{"compound": "SnVMo2S8", "space_group": "P3m1", "method": "HSE06", "DOS within ~0.4 eV of E_F [states/eV per atom]": 0.064, "spin polarization near the Fermi level [%]": 28.45, "largest local spin magnetic moment μ_spin [μ_B]": 1.172}
{"compound": "ZnPd4Sc5 (110) surface", "space_group": "P4/mmm", "system": "4.6 Å slab", "method": "optPBE-vdW", "electron work function [eV]": 3.65}
{"compound": "RuMg2H4", "space_group": "Cmcm", "system": "Ir_Ru, 1 out of 8", "method": "r²SCAN+rVV10", "calculated width of the largest electronic gap close to E_F [eV]": 1.141, "calculated gap between the highest occupied and lowest unoccupied levels [eV]": 0.000}
{"compound": "SrCaSn", "space_group": "F-43m", "method": "HSE06", "atomic volume [A^3/atom]": 39.3, "observed": "SrCaSn (Pnma): volume = 35.12 Å³/atom (diffraction)"}
{"compound": "Ga3FeNb2 (10-10) surface", "space_group": "P63/mmc", "system": "13.1 Å slab", "method": "HISS", "remark": "doubtful", "electron work function [eV]": 4.28}
{"compound": "BiAs3Se6 (010) surface", "space_group": "P21/m", "system": "7.7 Å slab", "method": "HISS+SOC", "calculated direct gap E_g,dir [eV]": 1.214}
{"compound": "CdSr2O3 (10-10) surface", "space_group": "P-3m1", "system": "12.3 Å slab", "method": "MACE-MPA-0 (machine-learned potential)", "surface energy σ [J/m^2]": 1.16}
{"compound": "AgSr4", "space_group": "Fdd2", "method": "PBEsol", "atomic volume [A^3/atom]": 46.6}
{"compound": "ZnIr2Fe", "space_group": "P4/mmm", "system": "Al_Zn, 1 out of 8", "method": "r2SCAN", "remark": "doubtful: it includes the strain energy of another functional's geometry", "energy of substitution [eV]": -1.58}
{"compound": "SrBa3", "space_group": "Cmcm", "method": "r2SCAN", "lattice constant a [angstrom]": 9.993, "b [angstrom]": 14.12, "lattice parameter c [angstrom]": 7.090, "crystallographic density D_x [g/cc]": 3.317, "mean distance to the closest neighbouring atom [angstrom]": 4.309, "shortest interatomic distance d_min [angstrom]": 4.307}
{"compound": "La6GeTe5 (010) surface", "space_group": "C2/m", "system": "20.2 Å slab", "method": "HSE06", "DOS within ~0.2 eV of E_F [states/eV per atom]": 0.465}
{"compound": "Zn5Ag2Ru", "space_group": "C2/m", "system": "Ga_Zn (next to 4 Ru and 8 Zn), 1 out of 20", "method": "HSE06", "remark": "doubtful: the average over energy may be far from the value at the Fermi level itself, and can even change the other way", "DOS within ~0.4 eV of E_F [states/eV per atom]": 0.290}
{"compound": "BaSn2O3", "space_group": "C2/c", "system": "(110) surface, 15.0 Å film", "method": "MACE-MPA-0 (machine-learned potential)", "surface energy σ [J/m^2]": 0.30}
{"compound": "AlZrMg", "system": "slab cut parallel to the (10-10) plane, thickness ≈ 14 Å, indices referred to the ordered cell, Ga substituted for the outermost Al", "method": "HSE06", "remark": "doubtful: the average over energy may be far from the value at the Fermi level itself, and can even change the other way", "DOS within ~0.2 eV of E_F [states/eV per atom]": 0.632}
{"compound": "h-gallium(II) telluride", "system": "Mn_Te, 1 out of 16", "method": "BEEF-vdW", "energy of substitution [eV]": 2.95}
{"compound": "MoZr3Hf2N6", "space_group": "P31m", "system": "Va_Hf⁰, supercell of 36 atoms", "method": "r2SCAN", "mean outward displacement of first-shell atoms from the defect site [angstrom]": 0.126, "greatest distance moved by any host atom [angstrom]": 0.145}
{"compound": "Mg2CdN2", "space_group": "I4/mmm", "system": "(110) surface, 6.6 Å film", "method": "HSE06", "E_vac − E_CBM [eV]": 3.31}
{"compound": "Zn3Pd4Mg", "space_group": "P4/mmm", "system": "Pd_Zn⁰ (site 2 of 3), 32-atom simulation cell, with respect to the elemental phases", "method": "HSE06", "remark": "doubtful: it includes the strain energy of another functional's geometry", "formation energy E_f [eV]": 0.22}
{"compound": "Y6PtZn5", "space_group": "Cmmm", "system": "(010) surface, 7.4 Å film", "method": "PBEsol", "surface energy σ [J/m^2]": 1.24}
{"compound": "Sc4As3Se", "space_group": "Pm-3m", "method": "PBEsol", "incompressibility [GPa]": 94}
{"compound": "WNb3CN3 (11-20) surface", "space_group": "P3m1", "system": "4.4 Å slab", "method": "HSE12s", "remark": "doubtful: it includes the strain energy of another functional's geometry", "surface energy σ [J/m^2]": 3.57}
{"compound": "Co2AgAl3", "space_group": "P4/mmm", "method": "MACE-MPA-0 (machine-learned potential)", "G_H [GPa]": 61.48, "VRH Young's modulus [GPa]": 162.4, "elastic constant C11 [GPa]": 252.3, "elastic constant C12 [GPa]": 100.0, "elastic constant C13 [GPa]": 128.3, "elastic constant C33 [GPa]": 162.7}
{"compound": "mercury(II) tungstate", "space_group": "C2/c", "system": "S_O (4-fold site), 1 out of 16", "method": "HSE06", "remark": "doubtful: it includes the strain energy of another functional's geometry", "energy of substitution [eV]": 2.34}
{"compound": "Al2Ta4CN", "space_group": "P-3m1", "system": "N_i⁰, supercell of 32 atoms", "method": "r2SCAN", "DOS within ~0.4 eV of E_F [states/eV per atom]": 0.269}